zinc metasilicate (space group Cm), -2% uniaxial strain along [001] by GGA-PBEsol => longest distance from Si to its first shell of neighbours 1.856 Å, mean transverse strain 1.248 %
sodium peroxide (space group P4/mmm) by AM05 => density of states within about 0.4 eV of the Fermi level 0.631 states/eV per atom, energy relative to the P-62m structure 430.5 meV/atom
Cs2Mn2O3 (space group P21/c) by PBE+U => volume 19 Å³ per atom
AlHg3 (space group I4/mmm) by GGA-PBEsol => lattice constant a 4.228 Å, lattice constant c 9.780 Å, density 11.94 g/cm³, mean distance to the nearest neighbour 2.990 Å
ReMoSe4 (space group P-6m2), on the lattice of MoReS4 by DFT-LDA => density of states within about 0.2 eV of the Fermi level 0.461 states/eV per atom
ReSTe (space group P-6m2) by DFT-LDA (remark: doubtful: it includes the strain energy of another functional's geometry) => formation energy -0.1 eV per atom
ZnSnO3 (space group P2/c) by MACE-MPA-0+D3(BJ) (machine-learned potential) (remark: without LO-TO splitting) => highest zone-center phonon 631 cm⁻¹
gallium arsenide, +4.5% uniaxial strain along [110], other dimensions held by GFN1-xTB (tight binding) (remark: without LO-TO splitting) => highest zone-center phonon 206 cm⁻¹; vs experiment: unstrained GaAs (F-43m): highest zone-centre phonon = 268.2 cm⁻¹ (far-infrared ellipsometry)
NbNi4Li3O8 (space group C2/m), spins ferromagnetic by TPSS => magnetic moment 0.5 μB per atom
SnSi2 (space group I4/mmm) by MACE-MPA-0 (machine-learned potential) => energy relative to the P3m1 structure 232.0 meV/atom
W2CSi (space group R-3m), at 3 GPa by r²SCAN => change in volume -1.090 %
HgLa3N (space group Pm-3m), at 1 GPa by r²SCAN => density of states within about 0.2 eV of the Fermi level 0.774 states/eV per atom